Simulation summary

crystal  space group  case  theory  remark  result  lab value
ordered SrGe₂Sb₁.₅As₀.₅  Cm  on the lattice of Sr2Sn4Sb3As  DFT (PBEsol)  without LO-TO splitting  highest zone-center phonon 169 cm-1  -
ZrTiAg intermetallic  I4mm  -2% uniaxial strain along [100]  TM  -  volume 18.7 Å³/atom  -
BaMnWO6  P312  -  DFT (r2SCAN)  -  formation energy -2.55 eV/atom  -
ZnCdSi2Ge2O10  C2  -  DFT (r2SCAN)  -  mean distance from Cd to its 7 nearest neighbours 2.386 Å; mean distance from Zn to its 7 nearest neighbours 2.282 Å  -
elemental tin  Fmmm  -  WC  -  calculated band gap 0.00 eV  Sn (α (gray tin)): band gap 0.0 eV
BiSbAlS₄Br  Cm  -2.4% biaxial strain in the (001) plane, other dimensions held  MACE-MPA-0+D3(BJ) (machine-learned potential)  -  energy relative to the unstrained cell 10.12 meV/atom; mean in-plane stress, positive in tension -3.086 GPa  -
calcium platinum bromide CaPtBr₆  R3̄  -  PET-OMat-S (machine-learned potential)  without LO-TO splitting  highest zone-center phonon 209 cm-1  -
zirconium palladium antimonide Zr₂PdSb₃  P4̄m2  +3% biaxial strain in the (001) plane, other dimensions held  MS-B86bl  -  density of states within about 0.2 eV of the Fermi level 0.562 states/eV per atom; energy relative to the unstrained cell 27.40 meV/atom; mean in-plane stress, positive in tension 6.161 GPa  -
Sc₃NiGa₂Al₃ intermetallic  P6̄2m  -  AM05  -  density of states within about 0.2 eV of the Fermi level 0.309 states/eV per atom  -
carborundum  Imm2  -  DFT-LDA  -  volume 11.2 Å³/atom  SiC (R3m): volume 10.33 Å³/atom (diffraction)
ordered SnPbS₀.₅SeTe₀.₅  Pmm2  -  hybrid DFT (HSE06)  -  calculated band gap 0.00 eV  -
Ti₂V₃Ni intermetallic  R3̄m  -  PET-OMat-S (machine-learned potential)  -  bulk modulus 149 GPa  -
ordered Ca₃Al₁.₅Ga₀.₅As₄  P1  -  DFT-LDA  -  volume 23.0 Å³/atom  -
chalcopyrite AgTlSe₂  -  -2.25% biaxial strain in the (100) plane  DFT (PBEsol)  -  volume 28.1 Å³/atom  unstrained AgTlSe2 (P-31m): volume 28.01 Å³/atom (diffraction)
CdHBr  P1  -  DFT (r2SCAN)  -  calculated band gap 2.33 eV  -
TaRh4Al5  P4/mmm  on the lattice of TaNi4Al5  mBEEF  -  density of states within about 0.2 eV of the Fermi level 0.278 states/eV per atom  -